Simulation summary

According to r²SCAN, YScAlIn3Te6 (space group C2) (C2 order with 53% unlike pairs) (remark: doubtful: the gap is so narrow that the bands may be crossed or inverted) has a theoretical band gap Eg of 0.02 eV.

At the r²SCAN level, PAuF6 (space group Fm-3m) shows an effective mass of electrons of 0.70 m_e.

At the MACE-MPA-0 (machine-learned potential) level, ordered Hg₀.₃₇₅Zn₀.₆₂₅S₀.₇₅Te₀.₂₅ (space group P3m1, no. 156) (uniaxial strain ε = -1% along [0001]) shows a strain energy Es of 0.614 meV atom⁻¹ and a uniaxial stress σ (positive in tension) of -0.782 GPa.

At the CHGNet 0.3.0 (machine-learned potential) level, NiGaGe2O6 (space group R3) shows a bulk modulus of 150 GPa.

At the HSE06+D3 level, C22H18N4O6S2 (space group P21/c) (+1.5% uniaxial strain along [100]) shows a d_max from O to its first coordination shell of 1.228 Å.

At the PBEsol level, NaLi2YP2 (space group P-3m1) shows a density of 3.017 g/cm3, a mean nearest-neighbour distance of 2.579 Å, a unit-cell edge length a of 4.155 Å, a c of 6.911 Å and a mean Y-site bond distance (CN = 6) of 2.896 Å.

According to rVV10, ReLi₂Br₆ (space group P3̄1m, no. 162) (remark: not the ground state; doubtful) has an effective mass of electrons of 2.18 m_e.

At the HSE06 level, CoMn (space group P4/mmm) shows a magnetization M of 0.89 μB/atom.

According to r²SCAN+SOC, Pd₃LiSr₃ (space group Cmcm, no. 63) (+5.4% shear, axes [010] and [100]) has a theoretical band gap Eg of 0.00 eV.

At the HSE06 level, ZnPbMg₂S₄ (space group P3m1, no. 156) (lattice parameters set to Mg₂HgZnS₄ values) shows a theoretical band gap Eg of 2.15 eV.

At the PBEsol level, Ni₂Mn₃PtFe₂ (space group R3m, no. 160) (remark: doubtful) shows a density of states N(E) averaged over approximately EF ± 0.2 eV of 1.242 states/eV per atom, a spin polarization around the Fermi energy of -10.81 % and a largest single-site spin moment (m_max) of 1.975 Bohr magnetons.

At the r²SCAN level, silver aluminate (space group P6₃/mmc, no. 194) (+4.5% shear, axes [0001] and [112̄0]) shows a strain energy Es of 1.298 meV atom⁻¹ and a τ_shear of 0.824 GPa.

According to r²SCAN, CoRhMo₂ (space group P4/mmm, no. 123) has a bulk modulus of 283 GPa.

According to HSE06+D3(BJ), SnV₂HfS₈ (space group P2/m, no. 10) (ferromagnetically ordered) has a density of states N(E) averaged over approximately EF ± 0.4 eV of 0.110 states/eV per atom, a spin polarization around the Fermi energy of 43.13 % and a largest single-site spin moment (m_max) of 1.184 Bohr magnetons.

At the PET-OMAD-S (machine-learned potential) level, SnCd₂Pb₂S₅ (space group I4mm, no. 107) (+1% (110) biaxial strain, out-of-plane dimension fixed) shows a strain energy Es of 1.885 meV atom⁻¹ and a direction-averaged in-plane stress σip (positive for tension) of 1.268 GPa.

At the HSE06@PBE level, thallium lead iodide (space group Cmcm, no. 63) shows a theoretical smallest valence-to-conduction band gap at the same k-point of 2.771 eV. In the lab, TlPbI3 (Cmcm) shows a band gap of 2.17 eV (single crystal, UV-vis-IR absorption spectroscopy).

According to MACE-MPA-0 (machine-learned potential), PtCo₅MoTa (space group P4/mmm, no. 123) has a lowest zone-center optical phonon frequency (negative if imaginary) of 101.5 cm-1.

At the LDA level, Au₂NpSi₂ (space group I4/mmm, no. 139) shows a density of states N(E) averaged over approximately EF ± 0.2 eV of 2.044 states/eV per atom, a spin polarization around the Fermi energy of 87.23 % and a largest single-site spin moment (m_max) of 3.605 Bohr magnetons.

At the PBEsol level, fct PtCo (ε_biax = +1.5% in the (001) plane) shows an atomic volume of 13.1 Å³ per atom. In the lab, unstrained PtCo (P4/mmm) shows a volume of 13.34 Å³/atom (diffraction).

At the vdW-DF3-opt2 level, Li₅PO (space group P4/mmm, no. 123) shows a directionally averaged hole effective mass (harmonic mean) of 0.392 m_e.

According to HSE06, Ta2Se3 (space group P21/m) has an atomic volume of 20.0 Å³ per atom.

According to RPA@r²SCAN, anatase-type zirconium dioxide (space group I4₁/amd, no. 141) has a relative energy vs. the Pbcn polymorph of 32.99 meV atom⁻¹.

According to HSE06, VMo₃S₂Se₆ (space group P3m1, no. 156) has a magnetization M of 0.11 μB/atom.

According to PBEsol, YCo2As2 (space group I4/mmm) has a unit-cell edge length a of 3.937 Å, a c of 9.876 Å, a density of 7.737 g/cm3 and a mean nearest-neighbour distance of 2.450 Å.

According to PBEsol, Ru3AlCo3 (space group R3m) (-2.4% uniaxial strain along [0001]) (remark: not the ground state) has an atomic volume of 12.1 Å³ per atom.

According to HSE06, AlGeSb (space group P3̄m1, no. 164) (lattice parameters set to GaGeSb values) has a density of states N(E) averaged over approximately EF ± 0.2 eV of 0.042 states/eV per atom.

At the HSE06+D3 level, SnPt2S4Se2 (space group P3m1) (+0.75% biaxial strain in the (0001) plane) shows a unit-cell edge length a of 3.646 Å, a c of 16.48 Å, a density of 6.958 g/cm3, a mean nearest-neighbour distance of 2.473 Å, a minimum first-shell coordination distance d_min of Sn of 2.558 Å and a d_max from Sn to its first coordination shell of 2.653 Å.

At the revPBE0 level, Al₅GaInP₇ (space group R3m, no. 160) (ε_biax = -1% in the (0001) plane) shows a theoretical smallest valence-to-conduction band gap at the same k-point of 3.194 eV, a strain energy Es of 2.569 meV atom⁻¹ and a direction-averaged in-plane stress σip (positive for tension) of -1.949 GPa.

According to r²SCAN, Ga₆PtCa (space group P4/mmm, no. 123) (ε_biax = -0.5% in the (001) plane) has a unit-cell edge length a of 4.273 Å, a c of 8.215 Å, a density of 7.235 g/cm3, a mean nearest-neighbour distance of 2.617 Å, a minimum first-shell coordination distance d_min of Ca of 3.256 Å and a d_max from Ca to its first coordination shell of 3.433 Å.

According to PBEsol, CoFe₃Mn (space group I4mm, no. 107) has an atomic volume of 10.9 Å³ per atom.

At the r²SCAN level, NbBiBa₂O₆ (space group I4/m, no. 87) shows a heat of formation of -2.75 eV per atom.

According to AM05+U, cubic VPbO₃ has a magnetization M of 0.20 μB/atom.